Y3Co2Si7 (space group Amm2)
functional: r²SCAN
mass density: 4.86 g/cm3
E<sub>hull</sub> (compound itself excluded from the hull): 40 meV per atom
atomisation energy per atom: 5.17 eV per atom
D(E<sub>F</sub>): 0.46 per eV per atom

MgCd2WO6 (space group R3)
functional: HSEsol
V/N: 11.3 Å³ per atom

AgYW2O8 (space group P-1)
functional: HSE06
theoretical lowest direct bandgap: 3.36 eV

LiLaSiH (space group P4/nmm, #129)
functional: r²SCAN
magnetization M: 0.00 μ_B/atom

Rb2PtO2 (space group Immm)
functional: PBE
ΔE<sub>f</sub>: -0.96 eV per atom

CsCuCrF<sub>6</sub> (space group Imma, #74)
functional: r2SCAN+U
highest magnetic moment on any atom: 2.39 μB
J<sub>s</sub>: 0.00 T
magnetic energy difference ΔE = E<sub>other</sub> − E<sub>FM</sub> (lowest-energy other order): -12 meV per magnetic atom

LiCrTiO4 (space group Pmc21), element: Li
functional: r2SCAN+U
average lithium binding energy E<sub>b</sub>: 3.98 eV per atom
V<sub>avg</sub> for 100% Li extraction: 3.98 V
ΔV/V<sub>0</sub> on Li insertion (V<sub>0</sub> = volume of the Li-free host): 6.2 %
energy above the convex hull of competing phases for the host emptied of all lithium: 107 meV per atom
average voltage for full Li extraction: 3.98 V

Li<sub>2</sub>SiO<sub>3</sub> (space group C2/c, #15)
functional: r²SCAN
mass density: 3.43 g/cm3
E<sub>hull</sub> (compound itself excluded from the hull): 168 meV per atom
atomisation energy per atom: 5.29 eV per atom
observed: Li2SiO3 (Cmc21): density = 2530 kg/m³ (298 K, theoretical density)

NaAuGe (space group Imm2)
functional: r²SCAN
V/N: 20.1 Å³ per atom
observed: volume = 20.09 Å³/atom (diffraction)

NaCoGe<sub>2</sub>O<sub>6</sub> (space group C2/c, #15)
functional: r2SCAN+rVV10
ΔE<sub>f</sub>: -1.74 eV per atom

Ta<sub>5</sub>B<sub>4</sub>C<sub>2</sub> (space group Immm, #71)
functional: PBE
theoretical electronic band gap: 0.00 eV

KLu<sub>2</sub>F<sub>7</sub> (space group Cmmm, #65)
functional: PBEsol, harmonic
minimum PBEsol ω<sub>opt</sub> at Γ (< 0 if imaginary): 63 1/cm
highest Γ-point phonon frequency without LO-TO splitting (PBEsol): 462 1/cm
min ω<sub>ph</sub>(q) over cell-doubling q (PBEsol, < 0 if imaginary): 23 1/cm
PBEsol frequency of the most unstable phonon mode (negative, or 0 if no mode is unstable): 0 1/cm
ω<sub>max</sub> (PBEsol phonons): 530 1/cm
average phonon frequency (PBEsol): 234 1/cm